Simulation summary

crystal  symmetry  system  experiment  method  volume [Å³ per atom]
α-Bi2SeO5  Aem2  +0.5% uniaxial strain along [001]  unstrained Bi2SeO5 (Aem2): volume 15.91 Å³/atom (293 K, diffraction)  SevenNet-l3i5+D3(BJ) (machine-learned potential)  16
wurtzite magnesium telluride  -  -  volume 32.42 Å³/atom (diffraction)  MS2  34
Cu₃AsS₄  Pmn2₁, No. 31  -0.75% (001) biaxial strain  unstrained Cu3AsS4 (Pmn21): volume 18.46 Å³/atom (diffraction)  vdW-DF2  21
MoAl₂  Fm3̄m, No. 225  -  -  PET-OMat-S (machine-learned potential)  19
cubic perovskite barium zirconium oxide  -  -  volume 14.73 Å³/atom (diffraction)  optB88-vdW  15
TiSi₂O₆  C222, No. 21  P2-type order, 33% pairs of dissimilar atoms  -  DFT-PBE  16
LuCoMnO4  R3m  -3% biaxial strain in the (0001) plane  -  DFT-PBE  12
HfVO₂S₂  Cmmm, No. 65  16 GPa  -  DFT-PBEsol  13
InGaSSe  P6̄m2, No. 187  -1.5% (0001) biaxial strain  -  PET-OMAD-S+D3(BJ) (machine-learned potential)  23
LuY₂Ni₃Sb₃  P3m1, No. 156  uniaxial strain ε = +2% along [112̄0]  -  DFT-PBE  21
Mg3HgO4  Cmmm  -1.5% biaxial strain in the (100) plane  -  DFT-PBE  11
RbCaBr₂I  Pmma, No. 51  uniaxial strain ε = -1.2% along [001]  -  DFT-PBE  41